Benchmark for Lu2Pd2Pb (P4/mbm)

### Lattice constant a
| source | value | notes |
|---|---|---|
| experiment | 7.693 Å | diffraction |
| DFT (PBEsol) | 7.669 Å | calculated |
| DFT (r2SCAN) | 7.716 Å | calculated |

### Lattice constant c
| source | value | notes |
|---|---|---|
| experiment | 3.56 Å | diffraction |
| DFT (r2SCAN) | 3.595 Å | calculated |
| DFT (PBEsol) | 3.547 Å | calculated |

### Volume
| source | value | notes |
|---|---|---|
| experiment | 21.07 Å³/atom | diffraction |
| r²SCAN+rVV10 | 20.94 Å³/atom | calculated |
| DFT (r2SCAN) | 21.28 Å³/atom | calculated |
| DFT (PBEsol) | 20.86 Å³/atom | calculated |
| DFT (PBE) | 21.91 Å³/atom | calculated |
| PET-OMat-S (machine-learned potential) | 21.73 Å³/atom | calculated |
| WC | 20.93 Å³/atom | calculated |